Computed values

Formula	Space group	Case	Theory	Remark	Result	measured
Zr₅Ga₃ intermetallic	I4/mcm	(101)-oriented surface, 11.9 Å thin film	GGA-PBEsol	-	N(E) within ~0.2 eV of EF 1.204 states/eV per atom	-
ZrTiB₄ (zirconium titanium boride)	P6/mmm	(11-20)-oriented surface, 9.3 Å thin film	GGA-PBEsol	-	electron work function 4.3 eV	-
SrPtH₄ (strontium platinum hydride)	Immm	(001)-oriented surface, 7.0 Å thin film	WC	doubtful: it includes the strain energy of another functional's geometry	surface energy per unit area 0.3 J/m^2	-
SrRuFeO₆ (strontium ruthenium iron oxide)	P312	(11-20)-oriented surface, 10.1 Å thin film	r²SCAN	-	maximum site-projected spin moment 2.856 Bohr magnetons	-
LaNiGe	P63/mmc	neutral La vacancy, 24-atom cell	HSE	-	N(E) within ~0.4 eV of EF 0.738 states/eV per atom	-
AgHg₂I₅ (silver mercury iodide)	P1	neutral I vacancy (VI) (site 4 of 5), supercell size: 32 atoms, reference: pure elements	MS0	doubtful: it includes the strain energy of another functional's geometry	formation enthalpy 1.5 eV	-
ScGe₃ (scandium germanide)	Cmcm	(001)-oriented surface, 3.8 Å thin film	r²SCAN	-	N(E) within ~0.2 eV of EF 0.236 states/eV per atom	-
gamma-Mg₂SiO₄	-	Ir substituting for Mg (IrMg), 1 of 8 replaced	DD-r²SCANH	doubtful	calculated largest eigenvalue gap in the neighborhood of the Fermi level 3.452 eV	undoped Mg2SiO4 (forsterite, Pnma): band gap 8.8 eV (298 K, approximate value)
IrRh₅Al₆ intermetallic	C2/m	Zn substituting for Al (ZnAl) (next to 2 Ir and 6 Rh), 1 of 18 replaced	DFT-LDA	-	N(E) within ~0.4 eV of EF 0.300 states/eV per atom	-
Si₄C₃Ge	Pmn2₁	-	HSE	doubtful: it includes the strain energy of another functional's geometry	formation energy per atom 0.1 eV/atom	-
Ag₂GeS₂Te(010) slab	Imm2	11.9 Å thin film	HSE	-	ionization energy 5.5 eV	-
L10 CoPt	-	-	GGA-PBEsol	-	mean atomic volume 13 Å3/atom	volume 13.34 Å³/atom (diffraction)